DFT results

crystal & space group & case & theory & remark & result & experiment \\
\hline
TlAlSSe & #6 & - & HSE06+D3(BJ) & - & formation energy per atom -0.54 eV per atom & - \\
Ti$_4$MoPd$_3$ & #123 & - & r2SCAN-L & - & mean atomic volume 15.8 Å^3/atom & - \\
FrRbKH$_3$ & #12 & - & DD-r2SCANH & - & computed band gap 4.81 eV & - \\
YScAlN$_3$ & #156 & - & PBEsol & - & Voigt–Reuss–Hill shear modulus 122.5 GPa; VRH-averaged elastic modulus E 306.0 GPa; elastic constant C$_{11}$ 372.2 GPa; elastic constant C$_{12}$ 131.4 GPa; elastic constant C$_{13}$ 97.74 GPa & - \\
ordered SnS$_{0.4}$Se$_{0.6}$ & #71 & - & HSE06 & - & mean atomic volume 26.1 Å^3/atom & - \\
Hf$_2$As & #139 & - & r2SCAN+SOC & - & formation energy per atom -0.62 eV per atom & - \\
W$_2$CuRuIr$_2$Rh$_2$ & #21 & - & HSE06 & - & density of states within about 0.4 eV of the Fermi energy 0.400 states/eV per atom; highest zone-center phonon frequency of the computed cell 239.9 cm^-1; E$_{mix}$ (ref. WCuIrRh and WRuIrRh, both I-4m2) 23.91 meV per atom & - \\
chalcopyrite AgAlSe2 & I-42d & +2% uniaxial strain along [001], other dimensions held & r2SCAN & - & ΔE vs. the undeformed cell 2.096 meV per atom; uniaxial tensile stress (negative in compression) 1.354 GPa & - \\
HgSnAsSb & #160 & - & optB88-vdW & - & formation energy per atom 0.07 eV per atom & - \\
Na$_2$AuCl & #225 & - & LDA & - & lowest Γ-point phonon frequency excluding acoustic modes (imaginary reported as negative) 80.18 cm^-1 & - \\
magnesium molybdate & #14 & - & HISS & - & mean atomic volume 26.3 Å^3/atom & MgMoO4 (C2/m): volume 13.23 Å³/atom (293 K, diffraction) \\
SrAuGe$_3$ & #107 & at the lattice parameters of SrAuSn$_3$ & rSCAN & - & density of states within about 0.2 eV of the Fermi energy 0.408 states/eV per atom & - \\
CsSnH & #11 & - & vdW-DF-C09 & - & bulk modulus K 14 GPa & - \\
ZrV$_4$W & #216 & - & r2SCAN+rVV10 & doubtful: the average over energy may be far from the value at the Fermi level itself, and can even change the other way & density of states within about 0.2 eV of the Fermi energy 1.440 states/eV per atom & - \\
lithium indium ditelluride & #164 & 6 GPa & MACE-MPA-0 (machine-learned potential) & without LO-TO splitting & highest optical phonon frequency at Γ 291 cm^-1 & - \\
CsSnP & #160 & - & HSE06 & doubtful & m$_e$* 0.15 m0 & - \\
Li$_2$HfIn$_3$ & #123 & - & HSE06 & - & density of states within about 0.4 eV of the Fermi energy 0.317 states/eV per atom & - \\
post-perovskite calcium metastannate & - & uniaxial strain ∥ [100]: +1% & r2SCAN+D3(BJ)-ATM & without LO-TO splitting & highest optical phonon frequency at Γ 700 cm^-1 & - \\
Li$_{10}$N$_3$Br & #187 & (0001)-plane biaxial strain: -1% & MACE-MPA-0+D3(BJ) (machine-learned potential) & - & ΔE vs. the undeformed cell 0.961 meV per atom; average in-plane normal stress (+ tensile, − compressive) -1.305 GPa & - \\
Zr3Ga & P63/mmc & - & TASK & - & density of states within about 0.2 eV of the Fermi energy 0.760 states/eV per atom & - \\
HSbS$_2$ & #12 & - & mBJ & - & m$_e$* 0.49 m0 & - \\
Mg$_4$S$_3$O$_5$ & #146 & - & r2SCAN+D3(BJ)-ATM & doubtful & m$_e$* 1.31 m0 & - \\
Sr$_2$CuSi & #160 & - & MACE-MPA-0 (machine-learned potential) & - & mean atomic volume 31.7 Å^3/atom & - \\
zinc monoxide & #136 & uniaxial strain ∥ [001]: +1.6% & B1WC & - & computed minimum direct band gap 2.228 eV & unstrained ZnO (P63mc): band gap 3.4 eV \\
CaMg$_2$PAs & #156 & - & PBEsol & - & m$_e$* 0.38 m0 & - \\
Li$_2$IrSb & #216 & - & HSEsol & - & lowest Γ-point phonon frequency excluding acoustic modes (imaginary reported as negative) 150.9 cm^-1 & - \\
PtPdCu6 & P4/mmm & - & PBEsol & - & intrinsic resistivity at 300 K 3.2 μΩ cm & - \\
CaLaRu2Sn2 & P4mm & - & LDA & - & formation energy per atom -0.48 eV per atom & - \\
MgZnGeS4 & I-4 & - & DD-r2SCANH & - & computed band gap 4.18 eV & - \\
MgScTi & #129 & - & MACE-MPA-0 (machine-learned potential) & - & formation energy per atom 0.03 eV per atom & - \\
ordered Ba$_{0.5}$Sr$_{0.5}$WO$_4$ & #119 & - & HSE06 & - & formation energy per atom -2.65 eV per atom & - \\
MgScNi & #63 & - & HISS & - & density of states within about 0.2 eV of the Fermi energy 0.541 states/eV per atom & - \\